Simulation summary

Q: What does PBE give for the (110) facet of rock-salt NiH (t_film = 10.5 Å)?
A: The slab thickness between the outermost nuclei is 9.089 Å and the separation of the closest pair of atoms is 1.720 Å.

Task: estimate the PBE result for a neutral Ru vacancy in tetragonal NiRuZrSi2 (I-4m2) (supercell of 25 atoms).
Answer: average displacement of first-nearest-neighbor atoms away from the defect site -0.214 Å and greatest distance moved by any host atom 0.214 Å

Task: estimate the PBEsol result for a Br-for-S substitution (next to 6 Zr) in hexagonal WZrCS (P-6m2) (on 1 of 8 sublattice sites).
Answer: electronic density of states near the Fermi level (within about 0.4 eV) 0.434 states/eV per atom

Q: What does PBEsol give for the (110) facet of orthorhombic FeMnKAs2 (Cmme) (t_film = 9.7 Å)?
A: The calculated band-gap energy is 0.00 eV.

Q: What does PBEsol give for cubic perovskite MnKF3 (Pm-3m)?
A: The atomic volume is 14.4 Å³ per atom.
Experiment gives it a volume of 14.70 Å³/atom (298 K, diffraction).

Task: estimate the PBEsol result for Zn substituting for Al in PbAl2S4 (Cccm) (1 in 8).
Answer: lattice parameter a 5.942 Å, b lattice parameter 10.22 Å, c 10.24 Å, average bond length at the dopant site (4 nearest neighbors) 2.339 Å and volumetric strain based on volume per atom -1.362 %

Task: estimate the HSE06@PBE result for the (010) surface of Ga3AlPAs3 (Cm) (7.9 Å film).
Answer: CBM depth below vacuum 3.80 eV

Q: What does PBE give for orthorhombic ZrHfO4 (Pmmn)?
A: The calculated band-gap energy is 4.29 eV.

Task: estimate the PBEsol result for the (110) surface of rutile ZnF2 (P42/mnm) (6.7 Å film).
Answer: CBM depth below vacuum 5.07 eV

Task: estimate the PET-OMat-S (machine-learned potential) result for C38-type AlMnGe.
Answer: atomic volume 14.9 Å³ per atom
When AlMnGe (P4/nmm) is measured, the volume is 15.15 Å³/atom (diffraction).

Task: estimate the r2SCAN result for a neutral Ge vacancy (site 2 of 2) in monoclinic ZrHfGe2O8 (C2) (supercell of 24 atoms).
Answer: total magnetization of the cell 4.001 μB and largest single-site spin moment (m_max) 0.694 μB

Q: What does GFN1-xTB (tight binding) give for zinc-blende GaAs (F-43m)?
A: The bulk modulus B0 is 56 GPa.
Measurements on GaAs (F-43m) find a bulk modulus of 75.5 GPa (300 K, adiabatic).